{"formula": "Y2Sc2InN5", "sg": "R3m", "xc": "LAK", "calculated energy band gap [eV]": 1.2}
{"formula": "InAlN2", "sg": "Pmmn", "xc": "PBE", "remark": "doubtful: it includes the strain energy of another functional's geometry", "ΔHf [eV atom⁻¹]": -0.3}
{"formula": "Ga3PSb2", "sg": "I-4m2", "xc": "r²SCAN", "lowest zone-centre optic mode frequency (negative when imaginary) [cm-1]": 54.54}
{"formula": "NbTaSi2", "sg": "P4/mmm", "xc": "PET-MAD-S 1.6 (machine-learned potential)", "ΔHf [eV atom⁻¹]": -0.2}
{"formula": "MgZnO2", "sg": "P-3m1", "xc": "r2SCAN+D3(BJ)-ATM", "me* [m_0]": 0.35}
{"formula": "Ba2LaIrO6", "sg": "R-3", "case": "+2.4% (0001) biaxial strain", "xc": "rSCAN", "total magnetic moment per atom [μ_B/atom]": 0.2}
{"formula": "MgCo2O3", "sg": "P3m1", "xc": "HSE06", "highest spin magnetic moment among all atomic sites [μ_B]": 2.661}
{"formula": "KLiTaNbO6", "sg": "R3", "xc": "PW91", "remark": "doubtful: it includes the strain energy of another functional's geometry", "ΔHf [eV atom⁻¹]": -2.7}
{"formula": "WMoTe4", "sg": "C2/m", "case": "uniaxial [001] strain of +0.8%", "xc": "rev-vdW-DF2", "strain energy per atom [meV atom⁻¹]": 0.577, "uniaxial tensile stress (negative in compression) [GPa]": 0.945}
{"formula": "Sc2O2Te", "sg": "I4/mmm", "xc": "PBE", "remark": "doubtful: the gap is so narrow that the bands may be crossed or inverted", "calculated energy band gap [eV]": 0.1}
{"formula": "LiAlO2", "sg": "R-3m", "xc": "rigid-ion Morse (force field)", "volume [Å3/atom]": 10, "measured": "LiAlO2 (P41212): volume = 10.43 Å³/atom (345 K, diffraction)"}
{"formula": "Ge3SnS2Te2", "sg": "P4/mmm", "xc": "PBEsol", "volume [Å3/atom]": 24}
{"formula": "Pt2NBr", "sg": "P-4m2", "xc": "HSEsol", "calculated energy band gap [eV]": 0.0}
{"formula": "Ba4Ti3O10", "sg": "Cmce", "case": "uniaxial [010] strain of +2.4%", "xc": "PBEsol", "longest center-to-vertex distance in the Ba coordination polyhedron [Å]": 2.974, "mean lateral strain ε_lat [%]": -0.418}
{"formula": "WMoSe4", "case": "sheet", "xc": "HSE06", "ionization potential (IP) [eV]": 5.4}
{"formula": "CuGaOTe", "sg": "P3m1", "xc": "PBEsol", "ΔHf [eV atom⁻¹]": -0.4}
{"formula": "In2PAs", "sg": "R3m", "case": "+2.4% (11-20) biaxial strain", "xc": "PBE", "unit-cell edge length a [Å]": 4.356, "unit-cell parameter c [Å]": 21.55, "crystal density [g/cc]": 4.812, "mean NN distance [Å]": 2.636, "shortest In–neighbor distance in the first coordination shell [Å]": 2.625, "longest center-to-vertex distance in the In coordination polyhedron [Å]": 2.722}
{"formula": "K2MgH4", "sg": "I4/mmm", "case": "+3.6% biaxial strain in the (001) plane", "xc": "r²SCAN", "remark": "without LO-TO splitting", "highest-frequency Γ mode without LO–TO splitting [cm-1]": 1077}
{"formula": "YScInN3", "sg": "Cmmm", "xc": "RPBE", "remark": "doubtful: it includes the strain energy of another functional's geometry", "energy per atom referenced to the I4mm atomic arrangement [meV atom⁻¹]": 12.32}
{"formula": "B1 NbC", "xc": "r²SCAN", "density of states within about 0.2 eV of the Fermi energy [states/eV per atom]": 0.362, "mean carrier speed at the Fermi energy [10⁵ m/s]": 8.264}
{"formula": "WMoS2Te2", "sg": "P-6m2", "xc": "rev-vdW-DF2", "remark": "doubtful", "elastic tensor component C44 [GPa]": 15.91, "Poisson's ratio (Voigt–Reuss–Hill average)": 0.232}
{"formula": "Ti2Si3C3Sn2", "sg": "R3m", "xc": "r²SCAN", "density of states within about 0.2 eV of the Fermi energy [states/eV per atom]": 0.390}
{"formula": "Nb7MoN8", "sg": "Pmm2", "case": "+2.4% (010) biaxial strain", "xc": "rev-vdW-DF2", "density of states within about 0.4 eV of the Fermi energy [states/eV per atom]": 0.261}
{"formula": "In2TeSe", "sg": "P4/mmm", "xc": "PBEsol", "remark": "doubtful", "density of states within about 0.2 eV of the Fermi energy [states/eV per atom]": 0.495, "mean carrier speed at the Fermi energy [10⁵ m/s]": 7.017}